r2SCAN gives Ta_Ge in Ti5Ge3 (titanium germanide) (P63/mcm) (1 out of 12) a lattice constant a of 7.575 Å, a lattice constant c of 5.217 Å, a mean distance from the doped site to its 11 nearest neighbours of 2.759 Å and a change in volume per atom of 1.232 %.

mBEEF gives Zr4S5SeTe2 (Pm) (remark: doubtful: it includes the strain energy of another functional's geometry) a formation energy of -1.5 eV per atom.

HSE06 gives neutral Zn_i in ordered Cd0.5Zn0.5Se (C2) (36 atoms per supercell) a theoretical widest gap near the Fermi level of 0.704 eV and a theoretical gap between filled and empty levels of 0.327 eV. When undoped Cd0.5Zn0.5Se (alloy, F-43m) is measured, the band gap is 2.1 eV (experimental value quoted from Adachi's 2009 compilation).

HSEsol gives a (10-10) film of Ti2Rh3Cu (about 7 Å thick ({211} on the underlying cubic axes)) a density of states within about 0.2 eV of the Fermi level of 0.559 states/eV per atom.

PBEsol0 predicts that Cd2S5Se3Te2Zn8 (C2) has a theoretical band gap of 1.9 eV.

PBEsol gives the (100) surface of Ca3Pt2Au (Cmmm) (9.8 Å film) a density of states within about 0.2 eV of the Fermi level of 0.314 states/eV per atom.

PET-MAD-S 1.6 (machine-learned potential) gives intermetallic Mg4AgGa5 (P4/mmm) a bulk modulus of 58 GPa.

r2SCAN+D3(BJ)-ATM+SOC predicts that Cd_In (site 1 of 2) in intermetallic Pd12CuIn3 (P4/mmm) (1 out of 6) has a density of states within about 0.4 eV of the Fermi level of 0.766 states/eV per atom.

MACE-MPA-0 (machine-learned potential) predicts that a (100) slab of La2NiGaSi2 (lanthanum nickel gallium silicide) (Imm2) (thickness t = 8.3 Å) has a surface energy of 1.1 J/m².

HISS gives Y_Yb in intermetallic YbPdCu4 (F-43m) (1 out of 4) a density of states within about 0.4 eV of the Fermi level of 0.262 states/eV per atom.

LDA predicts that neutral Vac_Ga in intermetallic Mg6CuGa2 (P-62m) (27 atoms per supercell) has a density of states within about 0.4 eV of the Fermi level of 0.354 states/eV per atom.

HSE06 predicts that Ca_Mg in geikielite (magnesium titanate) (1 out of 14) has a lattice constant a of 5.063 Å, a lattice constant c of 13.94 Å, a mean distance from the doped site to its 6 nearest neighbours of 2.264 Å and a change in volume per atom of 1.309 %.

HISS predicts that the (100) surface of UO3 (P212121) (7.8 Å film) (remark: doubtful: it includes the strain energy of another functional's geometry) has a surface energy of 0.6 J/m².

vdW-DF3-opt1 gives the (100) surface of Cu8Ge (I4/mmm) (11.4 Å film) a work function of 4.7 eV.

r2SCAN+rVV10 predicts that nickel monoboride (001) (Cmcm) (thickness t = 10.4 Å) (remark: doubtful: it includes the strain energy of another functional's geometry) has a surface energy of 3.0 J/m².

BEEF-vdW gives P_C (next to 6 Ta) in Zr2Ta2MoC5 (zirconium tantalum molybdenum carbide) (C2/m) (1 out of 15) (remark: doubtful: it includes the strain energy of another functional's geometry) a substitution energy of 1.4 eV.

LDA predicts that ordered Sr0.5Ca0.5Ag (P4/mmm) has a density of states within about 0.2 eV of the Fermi level of 0.791 states/eV per atom and a mean Fermi velocity of 4.781 10⁵ m/s.

PBEsol gives a neutral Si vacancy in SrAg2Si2 (I4/mmm) (25-atom cell, from the pure elements) a formation energy of 1.6 eV.

rVV10 predicts that neutral Ti_Te (site 4 of 5) in ordered Hf0.2Ti0.8Te2 (P-3m1) (45 atoms per supercell) has a density of states within about 0.4 eV of the Fermi level of 0.703 states/eV per atom.

HSE06 gives LaNO2Sc2 (11-20) (P-3m1) (thickness t = 9.7 Å) (remark: doubtful: it includes the strain energy of another functional's geometry) a surface energy of 1.9 J/m².

r2SCAN predicts that CrGaSe3 (chromium gallium selenide) (P21/m) (remark: doubtful) has a mean electron effective mass of 1.77 electron masses.

HSE06 predicts that neutral Vac_Ca in ordered Sr0.5Ca0.5Te2 (P4/nbm) (24 atoms per supercell) has a theoretical widest gap near the Fermi level of 0.682 eV and a theoretical gap between filled and empty levels of 0.000 eV.

HSE06 gives Ru3NiAl4 (Pmmm) a density of states within about 0.4 eV of the Fermi level of 0.272 states/eV per atom.

PBEsol gives neutral Vac_In (10-fold site) in intermetallic Zr2In9 (P-3) (33 atoms per supercell) a density of states within about 0.4 eV of the Fermi level of 0.413 states/eV per atom.